Computed values

1. tetragonal Sr₂Ir₂AlSi (space group P4mm): HSE12 elastic modulus C33 29.15 GPa, elastic modulus C44 31.89 GPa, Poisson's ratio (Voigt–Reuss–Hill average) 0.156, polycrystalline longitudinal sound velocity 3.734 km s⁻¹, polycrystalline shear wave velocity 2.383 km s⁻¹, Debye temperature derived from elastic moduli 271.3 K
2. orthorhombic Be₂Cd₃SSe₄ (space group Imm2): vdW-DF2 cell volume per atom 25.1 A^3/atom
3. trigonal TaNb₅S₆ (space group P3̄1m), +2% biaxial strain in the (0001) plane: r2SCAN lattice parameter along the a axis 5.810 Å, c-axis length 6.542 Å, density ρ 7.276 g/cc, mean NN distance 2.529 Å, shortest Nb nearest-neighbour distance 2.532 Å, longest Nb–X distance (X = first-shell neighbor) 2.543 Å
4. tetragonal AlPS₄ (space group I4̄): PBEsol static dielectric constant ε0 8.0
5. orthorhombic Yb₂Ag₃RuSi₄ (space group C222): PET-OMat-S (machine-learned potential) Voigt–Reuss–Hill shear modulus 56.41 GPa, E_Hill 145.9 GPa, maximum zone-centre vibrational frequency of the computational cell 495.9 cm⁻¹, mixing energy relative to YbRu₂Si₂ and YbAg₂Si₂ in the I4/mmm structure 35.57 meV/atom, Poisson's ratio (Voigt–Reuss–Hill average) 0.293, polycrystalline longitudinal sound velocity 4.804 km s⁻¹
6. rhombohedral ordered PbSi₀.₂₅Ge₀.₇₅ (space group R3m): HISS calculated band gap Eg 0.00 eV
7. CrB-type VB, +2.4% biaxial strain in the (100) plane, other dimensions held: PET-OMAD-S (machine-learned potential) strain energy 20.08 meV/atom, half-trace of the in-plane stress tensor (compression negative) 14.29 GPa
8. ferroelectric orthorhombic ZrO₂, +1% biaxial strain in the (010) plane: PBEsol softest optical mode frequency at q = 0 (negative if unstable) 122.2 cm⁻¹, one-third of the trace of the high-frequency dielectric tensor 5.514, long-wavelength refractive index n∞ averaged over polarisation directions 2.348; vs expt.: unstrained ZrO2 (phase not stated): electronic permittivity = 4.8 (from refractive index squared), refractive index = 2.19
9. tetragonal Ti₂V₂Pt (space group I4/mmm): PBEsol bulk modulus B 185 GPa
10. tetragonal HfZrCN (space group P4/mmm): HSE06 (remark: doubtful: it includes the strain energy of another functional's geometry) ΔEf -1.53 eV atom⁻¹
11. cubic MgY₃C (space group Pm3̄m): SCAN density of states within about 0.2 eV of the Fermi energy 1.244 states/eV per atom
12. monoclinic AuGeAs₂ (space group C2/m), +1.5% biaxial strain in the (010) plane: HSE06 density of states within about 0.2 eV of the Fermi energy 0.275 states/eV per atom, mean Fermi speed 10.01 10⁵ m/s, strain energy 4.147 meV/atom, half-trace of the in-plane stress tensor (compression negative) 2.079 GPa
13. rhombohedral Na₃Ag₃Sb₂ (space group R3̄m): LDA (remark: doubtful: the gap is so narrow that the bands may be inverted) electron effective mass m* 0.14 mₑ
14. monoclinic LiO (space group C2/m), -2.4% uniaxial strain along [010]: r2SCAN average lattice thermal conductivity at room temperature 11.53 W/mK, mean phonon thermal conductivity κph at room temperature, excluding phonon-isotope scattering 11.63 W/mK
15. tetragonal Lu₃O₄Br (space group P4/mmm): HISS calculated minimum direct band gap 3.543 eV
16. Fe2Co (space group P-3m1): r2SCAN (remark: without LO-TO splitting) maximum zone-center phonon frequency (no LO-TO splitting) 305 cm⁻¹
17. rhombohedral Hf₂V₃Co (space group R3̄m): HSEsol density of states within about 0.2 eV of the Fermi energy 0.302 states/eV per atom, Voigt–Reuss–Hill shear modulus 73.89 GPa, E_Hill 196.5 GPa, elastic modulus C11 275.4 GPa, elastic modulus C12 128.5 GPa, elastic modulus C13 162.1 GPa
18. 2H-YCuO2 (space group P63/mmc): PET-OMat-S (machine-learned potential) cell volume per atom 15.6 A^3/atom
19. rhombohedral CsRb₂TlCl₆ (space group R3): HISS (remark: doubtful) directional harmonic mean hole mass ⟨1/mh*⟩⁻¹ 2.332 mₑ
20. orthorhombic KAs (space group Cmcm): HSE06 calculated band gap Eg 0.00 eV
21. tetragonal YVO₄ (space group I4₁/amd): HSE06 calculated band gap Eg 4.45 eV; vs expt.: band gap = 3.7 eV (host lattice of activated phosphor)
22. rhombohedral BaBi₂ZrO₆ (space group R3̄): r2SCAN cell volume per atom 17.6 A^3/atom
23. tetragonal Cu₂MgSiTe₄ (space group I4̄2m): SCAN directional harmonic mean hole mass ⟨1/mh*⟩⁻¹ 0.237 mₑ
24. cubic ScZrRuRh (space group F4̄3m): PBEsol ΔEf -0.79 eV atom⁻¹
25. cubic Sc₃PtO (space group Pm3̄m): vdW-DF3-opt2 cell volume per atom 15.8 A^3/atom
26. trigonal TaZr₃Ti₂N₆ (space group P3̄m1): PBEsol (remark: without LO-TO splitting) maximum zone-center phonon frequency (no LO-TO splitting) 559 cm⁻¹
27. Zn3SiAl (space group P63mc): r2SCAN density ρ 5.618 g/cc, mean NN distance 2.702 Å, lattice parameter along the a axis 2.809 Å, c-axis length 21.73 Å, mean distance d_avg of the 12 nearest atoms from the Si site 2.752 Å
28. Hg3ZnS3Se (space group P3m1): PBEsol (remark: without LO-TO splitting) maximum zone-center phonon frequency (no LO-TO splitting) 314 cm⁻¹
29. ZnZrF6 (space group R-3), +1.6% uniaxial strain along [0001], other dimensions held: HSE06 calculated minimum direct band gap 8.788 eV
30. monoclinic MgVAsO₂F₈ (space group Cm): BEEF-vdW cell volume per atom 15.2 A^3/atom
31. rhombohedral BaB₂ZrO₆ (space group R3̄): LAK cell volume per atom 13.4 A^3/atom; vs expt.: BaB2ZrO6 (R3c): volume = 13.07 Å³/atom (diffraction)
32. tetragonal ordered Cd₀.₇₅Hg₀.₂₅TlCl (space group I4̄2m): vdW-DF3-opt1 (remark: doubtful: it includes the strain energy of another functional's geometry) mixing energy relative to HgTlCl and CdTlCl in the P4/nmm structure -3.426 meV/atom